{"compound": "rhombohedral thallium arsenic selenide (Tl3AsSe3)", "space_group": "R3m", "observed": "C11 = 33.9 GPa (acoustic velocity), C33 = 37.2 GPa (acoustic velocity), C44 = 8.15 GPa (acoustic velocity)", "method": "r2SCAN+rVV10", "elastic stiffness constant C11 [GPa]": 34.1, "elastic stiffness constant C12 [GPa]": 18.5, "elastic stiffness constant C13 [GPa]": 21.3, "elastic stiffness constant C33 [GPa]": 35.1, "elastic stiffness constant C44 [GPa]": 8.4, "elastic stiffness constant C14 [GPa]": 1.2}
{"compound": "monoclinic C4H8N2OS", "space_group": "P2_1/c", "method": "r2SCAN+rVV10", "elastic stiffness constant C46 [GPa]": 3.7}
{"compound": "WAl", "space_group": "P4/nmm", "method": "r²SCAN", "elastic stiffness constant C11 [GPa]": 328, "elastic stiffness constant C12 [GPa]": 137, "elastic stiffness constant C13 [GPa]": 137, "elastic stiffness constant C33 [GPa]": 316, "elastic stiffness constant C44 [GPa]": 153, "elastic stiffness constant C66 [GPa]": 144}
{"compound": "monoclinic AgF4Na2", "space_group": "P2_1/c", "method": "r²SCAN", "elastic stiffness constant C44 [GPa]": 21.6, "elastic stiffness constant C55 [GPa]": 17.8, "elastic stiffness constant C66 [GPa]": 11.5, "elastic stiffness constant C15 [GPa]": 4.9, "elastic stiffness constant C25 [GPa]": -0.4, "elastic stiffness constant C35 [GPa]": 16.6}
{"compound": "tetragonal PdPt3Si4Y2", "space_group": "P-4m2", "method": "r²SCAN", "elastic stiffness constant C11 [GPa]": 241, "elastic stiffness constant C12 [GPa]": 94.5, "elastic stiffness constant C13 [GPa]": 140, "elastic stiffness constant C33 [GPa]": 239, "elastic stiffness constant C44 [GPa]": 69.5, "elastic stiffness constant C66 [GPa]": 31.8}
{"compound": "orthorhombic CrIrRhV", "space_group": "Pmmm", "method": "r²SCAN", "elastic stiffness constant C44 [GPa]": 146, "elastic stiffness constant C55 [GPa]": 160, "elastic stiffness constant C66 [GPa]": 166}
{"compound": "Ti3Nb2Zn3", "space_group": "Immm", "method": "r²SCAN", "elastic stiffness constant C44 [GPa]": 96.2, "elastic stiffness constant C55 [GPa]": 64.7, "elastic stiffness constant C66 [GPa]": 96.0}
{"compound": "monoclinic Ag4Pd2Sr3", "space_group": "C2/m", "method": "r²SCAN", "elastic stiffness constant C46 [GPa]": 2.0}